First-principles data

| compound | space group | experiment | theory | VRH shear modulus G [GPa] | Young's modulus (Voigt–Reuss–Hill average) [GPa] | elastic stiffness constant C11 [GPa] | elastic stiffness constant C12 [GPa] | elastic stiffness constant C44 [GPa] | ν_VRH |
|---|---|---|---|---|---|---|---|---|---|
| cubic barium zirconium oxide | Pm-3m | shear modulus 97.2 GPa (polycrystal, 96% dense, 298 K), Young's modulus 243 GPa, Poisson's ratio 0.31 | MACE-MPA-0 (machine-learned potential) | 85.48 | 215.4 | 285.2 | 81.89 | 76.12 | 0.260 |